Simulation summary

(0 1 0) monoclinic SnGaAu3 surface (P2_1/m), 8.4 Å film | r²SCAN | calculated bandgap energy: 0.00 eV
orthorhombic SnWTa2 (Ama2) | GGA-PBEsol | calculated bandgap energy: 0.00 eV
(1 0 0) tetragonal Ga2IrRuSr surface (I-4m2), 8.5 Å film | HSE03 | calculated bandgap energy: 0.00 eV
(1 1 0) tetragonal Mn3Ta2Hf surface (P4/mmm), 4.3 Å film | PBEsol+DMFT | calculated bandgap energy: 0.00 eV
monoclinic Sc6GeTe5 (C2/m) | HSE | calculated bandgap energy: 0.00 eV
(11-20) rhombohedral ScRbTe2 surface (R-3m), 6.4 Å film | HSE | calculated bandgap energy: 1.65 eV
(1 1 0) tetragonal AgNiPt4 surface (P4/mmm), 5.8 Å film | DFT-LDA | calculated bandgap energy: 0.00 eV
(11-20) rhombohedral barium hexafluorotitanate surface (R-3m), 11.1 Å film | HSE | calculated bandgap energy: 6.62 eV
(1 0 0) tetragonal copper bismuth oxide surface (I4/mmm), 9.8 Å film | r²SCAN | calculated bandgap energy: 0.00 eV; vs measured: bulk Bi2CuO4 (P4/ncc): optical gap 1.76 eV (UV-vis absorption edge)
AgAuPdSn (F-43m), (110) surface, 9.2 Å film | BEEF-vdW | calculated bandgap energy: 0.00 eV
Pd2AsSe (P21/c), (001) surface, 5.7 Å film | r²SCAN | calculated bandgap energy: 0.00 eV
hexagonal SnPtMg2 (P6_3/mmc) | HSE | calculated bandgap energy: 0.00 eV
W4B3, film with its surfaces parallel to the (010) planes, about 8 Å thick, with Cr for the outermost W | HSE | calculated bandgap energy: 0.00 eV
(0 0 1) orthorhombic Al2Mo surface (Cmcm), 11.0 Å film | HSE | calculated bandgap energy: 0.00 eV; vs measured: bulk Al2Mo (phase not stated): band gap 0 eV (metallic, no gap)
monoclinic HgInAg6Mg4 (P2/m) | HSE | calculated bandgap energy: 0.00 eV
(11-20) rhombohedral ZnCo2Y surface (R3m), 4.0 Å film | HSE | calculated bandgap energy: 0.00 eV
(1 1 0) zircon-type scandium vanadate surface (I4_1/amd), 12.0 Å film | HSE | calculated bandgap energy: 4.09 eV; vs measured: bulk ScVO4 (I41/amd): optical gap 3.49 eV (77 K, lowest band of the luminescence excitation spectrum)
(1 0 0) monoclinic AlB5N6 surface (C2), 7.9 Å film | GGA-PBEsol | calculated bandgap energy: 2.02 eV
monoclinic ordered Mg0.25Cd0.25Zn0.5Te0.625Se0.375 (Pm) | HSE | calculated bandgap energy: 1.72 eV
CeH2P2O6 (P-3m1), sheet, 1 layer | HSE06+D3 | calculated bandgap energy: 3.44 eV
tetragonal Co5V2Ta (I4/mmm) | GGA-PBEsol | calculated bandgap energy: 0.00 eV
MnFe2Ni (P3m1) | HSE | calculated bandgap energy: 0.00 eV
InGa2AlSe6 (C2/c), (001) surface, 13.0 Å film | mBEEF | calculated bandgap energy: 1.40 eV
(0 1 0) monoclinic Bi3AsSe2 surface (C2/c), 20.7 Å film | HSE | calculated bandgap energy: 0.00 eV
MoRh2 (Pnma), (100) surface, 9.4 Å film | DFT-LDA | calculated bandgap energy: 0.00 eV; vs measured: bulk MoRh2 (ε, hexagonal, P63/mmc): band gap 0 eV (a metal, no gap)
monoclinic ordered Hf0.5Ti0.5Pd2O6 (C2/m) | GGA-PBEsol | calculated bandgap energy: 0.85 eV
rhombohedral AlLaS3 (R-3c) | r²SCAN | calculated bandgap energy: 1.78 eV
Pt2Fe2NiSi2 (Cm) | GGA-PBEsol | calculated bandgap energy: 0.00 eV
Ga6Te5Se (Cm), sheet, 2 layers | HSE06+D3 | calculated bandgap energy: 1.95 eV
(1 0 0) orthorhombic CoMn surface (Pmma), 5.8 Å film | r2SCAN+SOC | calculated bandgap energy: 0.00 eV
tetragonal Al6AuSr (P4/mmm) | HSE | calculated bandgap energy: 0.00 eV
monoclinic ordered GaSe0.125S0.875 (Cm) | HSE06+D3(BJ) | calculated bandgap energy: 2.32 eV